{"formula": "Al3Cu2", "sg": "P-3m1", "case": "under uniaxial strain of -1% in the [11-20] direction", "xc": "DFT (PBEsol)", "calculated band gap [eV]": 0.00}
{"formula": "SnPb4Te5", "sg": "C2/m", "xc": "hybrid DFT (HSE06)", "calculated smallest direct gap [eV]": 0.927, "observed": "Pb0.8Sn0.2Te (alloy, Fm-3m): band gap 0.21 eV (300 K, p-type, electrolyte contact, near-surface region, capacitance-voltage extrapolation)"}
{"formula": "C54 Al2Ru", "case": "under uniaxial strain of -0.75% in the [010] direction", "xc": "mBEEF", "calculated band gap [eV]": 0.16, "observed": "unstrained Al2Ru (Fddd): band gap 0.3 eV (polycrystal, 95% dense, Arrhenius fit of resistivity above 500 K)"}
{"formula": "AuSbAs", "sg": "P3m1", "xc": "hybrid DFT (HSE06)", "remark": "doubtful", "mean Fermi velocity [10⁵ m/s]": 10.58}
{"formula": "ZrBa6Se8", "sg": "Fm-3m", "xc": "revTPSS", "calculated smallest direct gap [eV]": 2.057}
{"formula": "LaRhBN", "sg": "P4/nmm", "xc": "DFT (PBEsol)", "remark": "doubtful", "resistivity from phonons at 300 K (in the basal plane) [μΩ cm]": 16.16, "electron-phonon coupling constant λ": 0.294}
{"formula": "AlLiCa", "sg": "P-62m", "case": "in the CaMgAl lattice", "xc": "hybrid DFT (HSE06)", "remark": "doubtful", "density of states within about 0.2 eV of the Fermi level [states/eV per atom]": 0.802}
{"formula": "Mn2EuSb2", "sg": "P-3m1", "xc": "DFT (r2SCAN)", "remark": "not the ground state; doubtful; without LO-TO splitting", "top optical phonon [cm-1]": 177}
{"formula": "Ge3Se2Te", "sg": "C2/c", "xc": "hybrid DFT (HSE06)", "calculated smallest direct gap [eV]": 0.448}
{"formula": "Tl3Ag3TeSe5", "sg": "Cm", "xc": "hybrid DFT (HSE06)", "remark": "doubtful: it includes the strain energy of another functional's geometry", "energy of mixing from AgTlSe2 and AgTlTe2 in the R-3m structure [meV/atom]": 4.052}
{"formula": "Y2SrSe4", "sg": "Fd-3m", "xc": "DFT (r2SCAN)", "volume [Å³/atom]": 32.3}
{"formula": "ZnGa2SiN4", "sg": "Pmm2", "xc": "mBJ", "calculated band gap [eV]": 1.95}
{"formula": "CuRhTe4", "sg": "P2/m", "case": "at p = 8 GPa", "xc": "DFT (r2SCAN)", "density of states within about 0.2 eV of the Fermi level [states/eV per atom]": 0.418}
{"formula": "TaW4Mo", "sg": "P-3m1", "xc": "BLYP", "density of states within about 0.2 eV of the Fermi level [states/eV per atom]": 0.427}
{"formula": "CaSr3F8", "sg": "Pm-3m", "xc": "evGW@r2SCAN", "calculated band gap [eV]": 11.56}
{"formula": "Ba2O2Te", "sg": "C2/m", "xc": "MS-PBEl", "volume [Å³/atom]": 27.1}